DFT results

monoclinic CdH2P2O7 (C2/c) by DFT (r2SCAN) -> hydrostatic bulk modulus 53.1 GPa
monoclinic PdTeO3 (C2/m) by r2SCAN+rVV10 shifted to the HSE06 gap -> calculated excess of the optical onset over the energy gap 0.39 eV, E_onset (direct absorption, α = 10/μm) 3.15 eV, α at 589 nm (direct transitions only) 0.00 per μm, limiting efficiency of a 0.5-micrometre-thick solar cell based on the direct absorption spectrum 4.9 %
K3Y2PuSe6 (C2/m) by r2SCAN+rVV10 -> Pu-projected spin moment magnitude from a calculation with spin-orbit coupling 4.65 Bohr magnetons, total ms (with SOC) 4.86 μB per formula unit
monoclinic MoCaN3 (C2/m) by DFT (r2SCAN) -> elastic constant C11 148 GPa, elastic constant C12 84.1 GPa, elastic constant C13 60.9 GPa, elastic constant C22 225 GPa, elastic constant C23 98.1 GPa, elastic constant C33 199 GPa
tetragonal Ga4PdRh3Sr2 (P-4m2) by DFT (r2SCAN) -> compression modulus 103 GPa
cubic disilver tungstate by hybrid DFT (HSE06) -> calculated band gap 3.3 eV; vs expt.: band gap 3.21 eV (powder, diffuse reflectance)
monoclinic Bi4Pt2Pd (C2/m) by r2SCAN+rVV10 -> hyperbolic bandwidth 0.00 eV, mean interband ε″ (800–2500 nm) 54
monoclinic BIT (Bi4Ti3O12) (Pc) by DFT (r2SCAN) -> avg. Bader charge (Bi) 2.00 e, avg. Bader charge (Ti) 2.31 e, avg. Bader charge (O) -1.24 e